DFT results

We ran LDA on ScBi₂InO₆ [R3] and found that its computed widest gap near the Fermi level is 2.833 eV and its computed gap between filled and empty levels is 2.833 eV.
We ran mBEEF on a neutral S vacancy (site 1 of 2) in RbKSc2S4 [P-6m2] (32-atom cell) and found that its computed widest gap near the Fermi level is 2.200 eV and its computed gap between filled and empty levels is 0.185 eV.
When Ga₃Se₂S [P3m1] is calculated with DD-RSH-CAM, the computed widest gap near the Fermi level is 2.188 eV and the computed gap between filled and empty levels is 2.188 eV.
When a neutral Cd vacancy (next to 4 Te) in PbCd2STe2 [P3m1] (24-atom cell) is calculated with HSE, the computed widest gap near the Fermi level is 1.567 eV and the computed gap between filled and empty levels is 0.000 eV.
We ran TM on NaCuHf₂Se₅ [P2₁/m] and found that its computed widest gap near the Fermi level is 0.610 eV and its computed gap between filled and empty levels is 0.610 eV.
When Al substituting for Ge (site 2 of 6) in Ge3Si [C2/m] (4.17% Al) is calculated with SCAN, the computed widest gap near the Fermi level is 0.404 eV and the computed gap between filled and empty levels is 0.000 eV.
We ran HSE on BeGePAs [I2₁2₁2₁] and found that its computed widest gap near the Fermi level is 1.394 eV and its computed gap between filled and empty levels is 1.394 eV.
When Al on the Sc site in 3R-ScCuO₂ (site fraction 1/7) is calculated with HSE, the computed widest gap near the Fermi level is 3.620 eV and the computed gap between filled and empty levels is 3.620 eV. Measurements on undoped ScCuO2 (3-layer polytype, R-3m) find an optical gap of 3.88 eV (powder, UV-vis absorption spectra).
We ran SCAN+rVV10 on hexagonal MoTe₂ and found that its computed widest gap near the Fermi level is 0.892 eV and its computed gap between filled and empty levels is 0.892 eV. As measured, it has a band gap of 1.0 eV (single crystal, resistivity versus temperature).
When Ca on the Sn site in ilmenite CdSnO₃ (site fraction 1/8) is calculated with vdW-DF, the computed widest gap near the Fermi level is 1.215 eV and the computed gap between filled and empty levels is 0.000 eV. When undoped CdSnO3 (ilmenite, R-3) is measured, the band gap is 3.07 eV.
When PbCdS₂ [P1] is calculated with HISS, the computed widest gap near the Fermi level is 1.958 eV and the computed gap between filled and empty levels is 1.958 eV.
We ran HSE on a neutral S vacancy (site 4 of 7) in Mo3Re2S7Te3 [Cm] (30-atom cell) and found that its computed widest gap near the Fermi level is 0.298 eV and its computed gap between filled and empty levels is 0.298 eV.
We ran DD-RSH-CAM on Cs₄CdZnPb₂ [C2/m] and found that its computed widest gap near the Fermi level is 0.775 eV and its computed gap between filled and empty levels is 0.775 eV.
When a neutral missing O atom (next to 1 Mo) in MoIn₂SbO₈ [Cmmm] (periodic cell with 24 atoms) is calculated with B3PW91 (remark: not the ground state), the computed widest gap near the Fermi level is 1.236 eV, the computed gap between filled and empty levels is 1.236 eV, the net spin moment of the cell is 1.999 μB and the largest spin moment on one atom is 0.858 μB.
When Mg₂Pb₅S₅Se₂ [Cm] is calculated with r²SCAN, the computed widest gap near the Fermi level is 0.449 eV and the computed gap between filled and empty levels is 0.449 eV.
We ran HSE on B on the C site in PbCO₂Cl [C2/m] (site fraction 1/8) and found that its computed widest gap near the Fermi level is 2.271 eV, its computed gap between filled and empty levels is 2.271 eV, its net spin moment of the cell is 1 μB and its largest spin moment on one atom is 0.114 μB.
When MoOCl₃ [P2₁/c] is calculated with HSE, the computed widest gap near the Fermi level is 2.588 eV, the computed gap between filled and empty levels is 2.588 eV and the largest spin moment on one atom is 0.469 μB.
When Nb substituting for Mo (site 2 of 2) in α-NiMoO4 [C2/m] (12.5% Nb) is calculated with GGA-PBEsol, the computed widest gap near the Fermi level is 0.485 eV and the computed gap between filled and empty levels is 0.120 eV. As measured, undoped NiMoO4 (C2/m) has a band gap of 2.0 eV.
When V₂O₅ [P-1] is calculated with GGA-PBEsol, the computed widest gap near the Fermi level is 1.700 eV and the computed gap between filled and empty levels is 1.700 eV. As measured, V2O5 (orthorhombic layered (Pmmn)) has an optical gap of 2.3 eV (single crystal, 300 K, transmission EELS).
We ran HSE12+SOC on LuInO3 [Pnma] and found that its computed widest gap near the Fermi level is 4.618 eV and its computed gap between filled and empty levels is 4.618 eV.
When Br substituting for F in LaSF [P4/nmm] (6.25% Br) is calculated with LDA, the computed widest gap near the Fermi level is 1.069 eV and the computed gap between filled and empty levels is 1.069 eV. When undoped LaSF (P4/nmm) is measured, the band gap is 2.71 eV (powder, diffuse reflectance).
When Hf on the Sc site (site 2 of 2) in Y₂Sc₄InN₇ [R-3m] (site fraction 1/12) is calculated with HSE, the computed widest gap near the Fermi level is 1.137 eV and the computed gap between filled and empty levels is 0.000 eV.
We ran DD-RSH-CAM on MgInAlO₄ [Cm] and found that its computed widest gap near the Fermi level is 5.848 eV and its computed gap between filled and empty levels is 5.848 eV.
We ran HISS on a neutral Sn interstitial in CsKZnSn [P21/m] (32-atom cell) and found that its computed widest gap near the Fermi level is 0.603 eV and its computed gap between filled and empty levels is 0.603 eV.
We ran HSE on P on the O site (site 4 of 4) in SnAl₄O₇ [Pmn2₁] (site fraction 1/28) and found that its computed widest gap near the Fermi level is 2.264 eV, its computed gap between filled and empty levels is 2.264 eV, its net spin moment of the cell is 1 μB and its largest spin moment on one atom is 0.428 μB.
We ran HISS on Ca on the Mg site in Mg₂C₃ [C2/m] (site fraction 1/24) and found that its computed widest gap near the Fermi level is 2.536 eV and its computed gap between filled and empty levels is 2.536 eV.
When Al₂Te₃ [I4₁md] is calculated with HSE, the computed widest gap near the Fermi level is 2.461 eV and the computed gap between filled and empty levels is 2.461 eV. Measurements on Al2Te3 (hexagonal, P63mc) find a band gap of 2.3 eV.
We ran r2SCAN+D3(BJ)-ATM+SOC on Ag3NO3Se [R3c] and found that its computed widest gap near the Fermi level is 0.923 eV and its computed gap between filled and empty levels is 0.923 eV.
When Cu on the Ag site in AgSe₂O₅ [P-1] (site fraction 1/4) is calculated with r2SCAN+D3(BJ), the computed widest gap near the Fermi level is 1.368 eV and the computed gap between filled and empty levels is 0.485 eV.
When La₃Mn₂Sb₃O₁₄ [R-3m] is calculated with HSE, the computed widest gap near the Fermi level is 2.325 eV, the computed gap between filled and empty levels is 2.325 eV and the largest spin moment on one atom is 4.449 μB.
We ran HSE on Ag₂AlBO₄ [I-4] and found that its computed widest gap near the Fermi level is 2.469 eV and its computed gap between filled and empty levels is 2.469 eV.
When a neutral O interstitial in HfSn2S3Se3 [R3] (36-atom cell) is calculated with HSE06+D3(BJ), the computed widest gap near the Fermi level is 1.129 eV and the computed gap between filled and empty levels is 1.129 eV.